{"compound": "La2RuPd", "space_group": "#38", "method": "DFT-r2SCAN", "atomic volume [A^3/atom]": 24.4}
{"compound": "TlAs2O6", "space_group": "#162", "method": "DFT-r2SCAN", "magnetic moment per atom [μ_B/atom]": 0.00}
{"compound": "BaCa2Ti2H14", "space_group": "#139", "method": "DFT-r2SCAN", "formation energy from the elements [eV atom⁻¹]": -0.58}
{"compound": "CsPd3Bi2", "space_group": "#107", "method": "r2SCAN+rVV10", "magnetic moment per atom [μ_B/atom]": 0.00}
{"compound": "BaAg2ZrTe4", "space_group": "#121", "method": "DFT-r2SCAN", "theoretical direct band gap [eV]": 0.54}
{"compound": "TiCoGa5", "space_group": "#123", "system": "pH: 7", "method": "a Pourbaix diagram (r2SCAN, with tabulated energies of ions and oxides)", "ΔG_pbx (pH 7, 0 V) [eV atom⁻¹]": 1.37, "dissolved plus gaseous atom fraction on an O- and H-free basis (pH = 7, E = 0 V) [%]": 7, "volume of oxygen-bearing solid decomposition products relative to the original volume at 0 V and pH 7": 1.7}
{"compound": "SrCa(O2)2", "space_group": "#5", "method": "DFT-r2SCAN", "magnetic moment per atom [μ_B/atom]": 0.00}
{"compound": "Li2Cd3Cl8", "space_group": "#166", "method": "r2SCAN+rVV10", "calculated density [g/cm³]": 3.45, "atomization energy per atom [eV atom⁻¹]": 2.96}
{"compound": "Cd3O2Cl2", "space_group": "#14", "method": "DFT-r2SCAN", "theoretical Eg [eV]": 1.79}
{"compound": "Hf2CuSb3", "space_group": "P-4m2", "system": "(110) surface", "method": "r2SCAN+rVV10", "surface formation energy [J/m²]": 0.84}
{"compound": "Mg8Pt4B", "space_group": "#227", "method": "DFT-r2SCAN", "magnetic moment per atom [μ_B/atom]": 0.00}
{"compound": "insizwaite (platinum dibismuthide)", "system": "(100) surface plane", "method": "RPBE", "hydrogen adsorption energy calculated with the RPBE functional [eV]": 0.17}
{"compound": "elpasolite Cs2NaYBr6", "method": "DFT-r2SCAN", "formation energy from the elements [eV atom⁻¹]": -2.11}
{"compound": "CaDy2ThS6", "space_group": "#11", "method": "DFT-HSE06", "remark": "4f levels left out", "theoretical Eg [eV]": 1.57}
{"compound": "B-doped Ge (10^20.47 cm⁻³) grown at 900 °C", "method": "VASP (PBEsol)", "log10 of the p-type carrier density in 1/cm³": 20.47, "log10 of the solubility limit in cm⁻³": 19.72}
{"compound": "La2Pa6As7", "space_group": "#225", "method": "DFT-r2SCAN", "atomic volume [A^3/atom]": 26.9}